DFT results

Q: What does r2SCAN+rVV10 shifted to the HSE06 gap give for barium bromosilicate (space group C2/c)?
A: The refractive index at 589 nm (at 37° from a) is 1.85, the refractive index at 589 nm (along b) is 1.86 and the refractive index at 589 nm (at 22° from c) is 1.87.

Measurements on TbScO3 (Pnma) find a refractive index of 2.11 (film, ellipsometry at 400 nm).
Task: estimate the r2SCAN shifted to the HSE06 gap result for terbium scandate (space group Pnma).
Answer: refractive index at 589 nm (along a) 2.05, refractive index at 589 nm (along b) 2.00 and refractive index at 589 nm (along c) 2.05

Q: What does r2SCAN shifted to the HSE06 gap give for Rb4Bi2O5 (space group Cm)?
A: The refractive index at 589 nm (along a) is 1.82, the refractive index at 589 nm (perpendicular to the ab plane) is 1.88 and the refractive index at 589 nm (along b) is 1.91.

Task: estimate the r2SCAN+rVV10 shifted to the HSE06 gap result for C₂₂H₂₄N₂O₈ (space group P1̄).
Answer: refractive index at 589 nm (at 44° from b) 1.51, refractive index at 589 nm (at 42° from c) 1.88 and refractive index at 589 nm (at 47° from b) 2.19

Q: What does r2SCAN+rVV10 shifted to the HSE06 gap give for C14H11KO4 (space group C2/c)?
A: The refractive index at 589 nm (along b) is 1.58, the refractive index at 589 nm (at 31° from c) is 1.85 and the refractive index at 589 nm (at 37° from a) is 1.96.

Task: estimate the r2SCAN shifted to the HSE06 gap result for Na₃PtO₄ (space group P2/c).
Answer: refractive index at 589 nm (along b) 0.90, refractive index at 589 nm (at 30° from a) 1.65 and refractive index at 589 nm (at 49° from c) 2.57

Task: estimate the r2SCAN+rVV10 shifted to the HSE06 gap result for GdBiBr₆ (space group C2).
Answer: refractive index at 589 nm (perpendicular to the ab plane) 2.03, refractive index at 589 nm (along a) 2.08 and refractive index at 589 nm (along b) 2.09

Q: What does r2SCAN+U+rVV10 shifted to the HSE06 gap give for CsZnMnCl₅ (space group C2/c)?
A: The refractive index at 589 nm (at 3° from a) is 1.74, the refractive index at 589 nm (along b) is 1.75 and the refractive index at 589 nm (nearly perpendicular to the ab plane) is 1.76.

As measured, V2O5 (Pmmn) has a refractive index of 2.42.
Task: estimate the r2SCAN shifted to the HSE06 gap result for V2O5 (space group Cc).
Answer: refractive index at 589 nm (at 56° from a) 2.33, refractive index at 589 nm (along b) 2.38 and refractive index at 589 nm (at 30° from c) 2.49

Task: estimate the r2SCAN shifted to the HSE06 gap + spin-orbit coupling result for Na₂BiIO₆ (space group P2₁/c).
Answer: refractive index at 589 nm (at 16° from a) 2.23, refractive index at 589 nm (at 51° from c) 2.24 and refractive index at 589 nm (along b) 2.26

Task: estimate the r2SCAN+rVV10 shifted to the HSE06 gap result for Ba₂AgO₂Cl (space group R3̄m).
Answer: refractive index at 589 nm (across c) 1.94 and refractive index at 589 nm (along c) 1.90

Q: What does r2SCAN shifted to the HSE06 gap give for Ca₃Ta₂O₈ (space group C2/c)?
A: The refractive index at 589 nm (at 15° from c) is 1.88, the refractive index at 589 nm (along b) is 1.94 and the refractive index at 589 nm (at 38° from a) is 1.94.

Task: estimate the r2SCAN+rVV10 shifted to the HSE06 gap result for BaMgMnTe₃ (space group Cmcm).
Answer: refractive index at 589 nm (along a) 2.96, refractive index at 589 nm (along b) 2.90 and refractive index at 589 nm (along c) 3.04

Q: What does r2SCAN+rVV10 shifted to the HSE06 gap give for Ba2Ce3Se8 (space group C2/m)?
A: The refractive index at 589 nm (at 37° from a) is 3.04, the refractive index at 589 nm (at 17° from c) is 3.43 and the refractive index at 589 nm (along b) is 3.58.

Task: estimate the r2SCAN+rVV10 shifted to the HSE06 gap result for dicesium cadmium tetrabromide (space group Pnma).
Answer: refractive index at 589 nm (along a) 1.79, refractive index at 589 nm (along b) 1.77 and refractive index at 589 nm (along c) 1.76

Q: What does r2SCAN+U shifted to the HSE06 gap give for Y₃FeO₆ (space group Cmc2₁)?
A: The refractive index at 589 nm (along a) is 1.98, the refractive index at 589 nm (along b) is 1.98 and the refractive index at 589 nm (along c) is 2.03.